First-principles data

| Formula | Space group | Theory | Result | observed |
|---|---|---|---|---|
| rock-salt RbF | - | PBE0 | V/N 23.0 Å³/atom | volume 22.43 Å³/atom (diffraction) |
| Sr3Au2O6 | Pmmm | r2SCAN | formation enthalpy -1.87 eV atom⁻¹ | - |